Calculated properties

When CuO4Sn3 (#42) is calculated with rev-vdW-DF2, the calculated energy gap is 0.4 eV. We ran PBEsol on iridium(III) selenide (Ir2Se3) (#60) (biaxially strained by +3% in the (001) plane) and found that its calculated energy gap is 0.0 eV. We ran HSE06@PBE on cubic BaZrO3 (Pm-3m) (on the lattice of SrZrO3) and found that its calculated energy gap is 5.1 eV. Experimentally, unstrained BaZrO3 (cubic perovskite, Pm-3m) has a band gap of 5.3 eV. When La2MgO4 (#139) (biaxially strained by +1.6% in the (001) plane) is calculated with HSE06@PBE, the calculated energy gap is 4.3 eV. When CdO3Zn2 (#156) is calculated with PBE (remark: doubtful: the gap is so narrow that the bands may be crossed or inverted), the calculated energy gap is 0.1 eV. We ran PBEsol on MnSiN2 (Cm) (-4.5% uniaxial strain along [001], other dimensions held) and found that its calculated energy gap is 0.0 eV. In experiments on unstrained MnSiN2 (Pna21), the band gap is 3.5 eV (powder, diffuse reflectance). We ran GFN1-xTB (tight binding) on zinc-blende BP (F-43m) (+1.2% biaxial strain in the (110) plane) and found that its calculated energy gap is 2.0 eV. Experiment gives unstrained BP (F-43m) a band gap of 2.0 eV (300 K). When 1T-HfSe2 (P-3m1) is calculated with HSE06, the calculated energy gap is 0.9 eV. In experiments on it, the band gap is 1.1 eV. When cubic perovskite cesium cadmium fluoride (#221) (+3.6% axial strain along [001] at fixed cross-section) is calculated with PBE+D3, the calculated energy gap is 3.2 eV. When HfMo2N4V (#25) is calculated with PBEsol, the calculated energy gap is 0.0 eV. When BTO (BaTiO3) (#20) (biaxially strained by +1.6% in the (001) plane) is calculated with PBE, the calculated energy gap is 2.0 eV. Experiment gives BaTiO3 (P4mm) a band gap of 3.2 eV (undoped). We ran HSE06@PBE on InO6Pb2Sb (#123) and found that its calculated energy gap is 1.9 eV. We ran PBE+SOC on ordered Mg0.5Cd0.5 (#156) and found that its calculated energy gap is 0.0 eV. We ran PBEsol on a sheet of AlSe (+1.5% uniaxial strain along a shortest lattice vector) and found that its calculated energy gap is 1.5 eV. We ran WC on alpha-MoB2 (P6/mmm) (+0.75% shear strain between [0001] and [11-20]) and found that its calculated energy gap is 0.0 eV. Experimentally, unstrained MoB2 (hexagonal, P6/mmm) has a band gap of 0 eV (metallic, no gap). When willemite-II silicon nitride (#220) ([111] axis strained uniaxially by +1%) is calculated with HSE06@PBE, the calculated energy gap is 5.5 eV. Experiment gives unstrained Si3N4 (amorphous) a band gap of 5.0 eV (stoichiometric).